Simulation summary

[DFT-PBE] MgAuAl (space group F-43m), on the lattice of LuAuAl: near-Fermi-level density of states (DOS, window half-width ≈ 0.2 eV) = 0.446 states/eV per atom, mean Fermi velocity ⟨vF⟩ = 9.504 10⁵ m/s
[DFT-PBEsol] Co3NiSi4 (space group R3, rhombohedral), at 4 GPa: near-Fermi-level density of states (DOS, window half-width ≈ 0.2 eV) = 0.383 states/eV per atom
[DFT-PBEsol] LiYAgP2 (space group Pmmm), +1% uniaxial strain along [010]: near-Fermi-level density of states (DOS, window half-width ≈ 0.2 eV) = 0.375 states/eV per atom, strain-induced change in total energy = 0.574 meV atom⁻¹, uniaxial normal stress (compression negative) = 1.335 GPa
[DFT (r2SCAN)] NbMoPt6 (space group P-6m2), +1% uniaxial strain along [0001]: near-Fermi-level density of states (DOS, window half-width ≈ 0.2 eV) = 0.519 states/eV per atom, strain-induced change in total energy = 1.522 meV atom⁻¹, uniaxial normal stress (compression negative) = 3.240 GPa
[PBE+SOC] Pb3SiS (space group P3m1), at 2 GPa: near-Fermi-level density of states (DOS, window half-width ≈ 0.2 eV) = 0.480 states/eV per atom
[DFT (LDA)] ZrMoN2 (space group R-3m, rhombohedral): near-Fermi-level density of states (DOS, window half-width ≈ 0.2 eV) = 0.549 states/eV per atom, mean Fermi velocity ⟨vF⟩ = 4.765 10⁵ m/s
[DFT (r2SCAN)] NbCrCN (space group P3m1, trigonal): near-Fermi-level density of states (DOS, window half-width ≈ 0.2 eV) = 0.190 states/eV per atom, mean Fermi velocity ⟨vF⟩ = 2.691 10⁵ m/s
[DFT-PBEsol] FePtPdNi (space group P2/m, monoclinic): near-Fermi-level density of states (DOS, window half-width ≈ 0.2 eV) = 1.073 states/eV per atom, mean Fermi velocity ⟨vF⟩ = 2.968 10⁵ m/s, spin polarization near the Fermi level = -61.87 %, largest atomic spin magnetic moment = 2.946 Bohr magnetons
[DFT-PBEsol] MoH (space group P42/mmc): near-Fermi-level density of states (DOS, window half-width ≈ 0.2 eV) = 0.543 states/eV per atom, mean Fermi velocity ⟨vF⟩ = 5.001 10⁵ m/s
[DFT-PBEsol] LaMg2Al3 (space group P6/mmm, hexagonal): near-Fermi-level density of states (DOS, window half-width ≈ 0.2 eV) = 0.462 states/eV per atom, polycrystalline shear modulus in the Voigt-Reuss-Hill approximation = 40.30 GPa, E_Hill = 98.68 GPa, elastic constant C11 = 109.0 GPa, elastic constant C12 = 34.40 GPa, elastic constant C13 = 30.11 GPa
[DFT-PBE] IrCoAl2 (space group P4/mmm, tetragonal), +1% uniaxial strain along [110]: near-Fermi-level density of states (DOS, window half-width ≈ 0.2 eV) = 0.244 states/eV per atom, mean Fermi velocity ⟨vF⟩ = 5.097 10⁵ m/s, spin polarization near the Fermi level = 31.66 %, largest atomic spin magnetic moment = 0.386 Bohr magnetons
[DFT (LDA)] PtTe2 (platinum ditelluride) (space group P-3m1, trigonal): near-Fermi-level density of states (DOS, window half-width ≈ 0.2 eV) = 0.420 states/eV per atom, mean Fermi velocity ⟨vF⟩ = 5.907 10⁵ m/s
[WC] B1 scandium(III) nitride, -1.6% uniaxial strain along [110]: near-Fermi-level density of states (DOS, window half-width ≈ 0.2 eV) = 0.030 states/eV per atom
[WC] TaMnPtAl (space group F-43m, cubic): near-Fermi-level density of states (DOS, window half-width ≈ 0.2 eV) = 0.788 states/eV per atom, mean Fermi velocity ⟨vF⟩ = 2.517 10⁵ m/s, spin polarization near the Fermi level = 36.01 %, largest atomic spin magnetic moment = 0.584 Bohr magnetons
[r2SCAN+rVV10] W2CSi (space group R-3m, rhombohedral): near-Fermi-level density of states (DOS, window half-width ≈ 0.2 eV) = 0.508 states/eV per atom, mean Fermi velocity ⟨vF⟩ = 5.281 10⁵ m/s
[DFT-PBE] Ta3Mn3Sn2 (space group P-6m2, hexagonal): near-Fermi-level density of states (DOS, window half-width ≈ 0.2 eV) = 0.841 states/eV per atom, spin polarization near the Fermi level = -16.53 %, largest atomic spin magnetic moment = 1.875 Bohr magnetons
[DFT (LDA)] γ′-trinickel aluminide (space group Pm-3m, cubic): near-Fermi-level density of states (DOS, window half-width ≈ 0.2 eV) = 0.937 states/eV per atom, mean Fermi velocity ⟨vF⟩ = 2.349 10⁵ m/s, spin polarization near the Fermi level = -31.36 %, largest atomic spin magnetic moment = 0.195 Bohr magnetons; vs lab value: ordered moment = 0.075 μB (cubic Cu3Au type (L1_2), for Ni, magnetisation)
[DFT-PBE] NaS (disodium disulfide) (space group Pm-3m, cubic), at 6 GPa: near-Fermi-level density of states (DOS, window half-width ≈ 0.2 eV) = 0.787 states/eV per atom, mean Fermi velocity ⟨vF⟩ = 5.579 10⁵ m/s, ΔH relative to P63/mmc = 296.8 meV atom⁻¹
[DFT-PBE] HfVSe2Te2, nanosheet, on the lattice of HfTaSe2Te2: near-Fermi-level density of states (DOS, window half-width ≈ 0.2 eV) = 0.491 states/eV per atom, spin polarization near the Fermi level = 68.51 %, largest atomic spin magnetic moment = 1.370 Bohr magnetons
[DFT-PBE] HfNbN2 (space group P-6m2, hexagonal): near-Fermi-level density of states (DOS, window half-width ≈ 0.2 eV) = 0.350 states/eV per atom, mean Fermi velocity ⟨vF⟩ = 4.527 10⁵ m/s
[PBEsol+D3(BJ)] InGa2AlSe6 (space group R3, rhombohedral) (remark: doubtful): near-Fermi-level density of states (DOS, window half-width ≈ 0.2 eV) = 0.013 states/eV per atom
[rev-vdW-DF2] Ga2NP (space group P-3m1, trigonal), on the lattice of Al2NP: near-Fermi-level density of states (DOS, window half-width ≈ 0.2 eV) = 0.293 states/eV per atom, mean Fermi velocity ⟨vF⟩ = 10.05 10⁵ m/s
[revPBE] IrCuAl6 (space group P-6m2): near-Fermi-level density of states (DOS, window half-width ≈ 0.2 eV) = 0.340 states/eV per atom
[DFT-PBEsol] LiMg7 (space group P-6m2, hexagonal), +1% biaxial strain in the (0001) plane, other dimensions held: near-Fermi-level density of states (DOS, window half-width ≈ 0.2 eV) = 0.390 states/eV per atom, strain-induced change in total energy = 1.130 meV atom⁻¹, direction-averaged in-plane stress σip (positive for tension) = 0.832 GPa
[AM05] ThCoPb (space group P-62m, hexagonal): near-Fermi-level density of states (DOS, window half-width ≈ 0.2 eV) = 0.387 states/eV per atom
[rSCAN] TaWC2 (space group Pmm2, orthorhombic), +2% biaxial strain in the (001) plane: near-Fermi-level density of states (DOS, window half-width ≈ 0.2 eV) = 0.616 states/eV per atom, mean Fermi velocity ⟨vF⟩ = 3.737 10⁵ m/s
[DFT (LDA)] W2N (ditungsten nitride) (space group I4_1/amd, tetragonal), on the lattice of Ti2N: near-Fermi-level density of states (DOS, window half-width ≈ 0.2 eV) = 0.688 states/eV per atom
[WC] SrPd2As2 (space group I4/mmm, tetragonal), at 8 GPa: near-Fermi-level density of states (DOS, window half-width ≈ 0.2 eV) = 0.344 states/eV per atom
[DFT (LDA)] rock salt lanthanum monoselenide: near-Fermi-level density of states (DOS, window half-width ≈ 0.2 eV) = 0.501 states/eV per atom, mean Fermi velocity ⟨vF⟩ = 8.415 10⁵ m/s, polycrystalline shear modulus in the Voigt-Reuss-Hill approximation = 32.28 GPa, E_Hill = 85.80 GPa, elastic constant C11 = 208.2 GPa, elastic constant C12 = 21.34 GPa
[WC] Ni2PdIn3 (space group Cmmm, orthorhombic), +3% biaxial strain in the (001) plane, other dimensions held: near-Fermi-level density of states (DOS, window half-width ≈ 0.2 eV) = 0.560 states/eV per atom, strain-induced change in total energy = 26.84 meV atom⁻¹, direction-averaged in-plane stress σip (positive for tension) = 7.036 GPa
[r2SCAN+rVV10] HfTa3C2O2 (space group P3m1, trigonal), on the lattice of HfTa3C2N2: near-Fermi-level density of states (DOS, window half-width ≈ 0.2 eV) = 0.698 states/eV per atom
[SCAN] TaSiC2 (space group P6_3mc, hexagonal): near-Fermi-level density of states (DOS, window half-width ≈ 0.2 eV) = 0.322 states/eV per atom